Simulation summary

Calculations on Ba₂HgBiSb [#11] with GGA-PBEsol yield a bulk modulus of 31 GPa.
Calculations on OF₂ [#141] (at 2 GPa) with r2SCAN+D3(BJ) yield a lowest optical phonon at the zone centre (negative if imaginary) of 17.63 cm⁻¹.
Calculations on Nb₂MoO₈ [#1] (biaxially strained by +2.4% in the (001) plane) with r²SCAN (remark: without LO-TO splitting) yield a highest zone-center phonon of 957 cm⁻¹.
In experiments on unstrained MgTe (P63mc), the volume is 33.00 Å³/atom (diffraction). With HSE, we obtain for wurtzite MgTe (biaxially strained by +0.75% in the (0001) plane) a volume of 34.0 Å³ per atom.
Calculations on CoIrF₆ [#148] (at 3 GPa) with SevenNet-0 (machine-learned potential) (remark: without LO-TO splitting) yield a highest zone-center phonon of 535 cm⁻¹.
Calculations on CaHf₂Pt₂ [#139] with HSE yield a calculated band gap of 0.00 eV.
With HSE, we obtain for BaGeAs₂O₈ [#12] ((001) biaxial strain, ε∥ = -3%, ε⊥ = 0) a calculated band gap of 5.30 eV.
Calculations on ordered Mg₀.₇₅Cd₀.₂₅S₀.₇₅Se₀.₂₅ [#8] with PET-MAD-S 1.6 (machine-learned potential) yield a formation energy of -1.42 eV per atom.
With RPA@r2SCAN, we obtain for LiAgB₂S₄ [#82] a formation energy of -0.73 eV per atom.
With MACE-MPA-0 (machine-learned potential), we obtain for VMoF6 [R-3] a volume of 14.3 Å³ per atom.
With r²SCAN, we obtain for Mg₃BN₃ [#123] (+2.4% uniaxial strain parallel to [110]) an energy relative to the unstrained cell of 2.487 meV/atom and a uniaxial stress, positive in tension of 3.167 GPa.
Calculations on TaZr₂TiN₄ [#25] with rev-vdW-DF2 yield a formation energy of -1.71 eV per atom.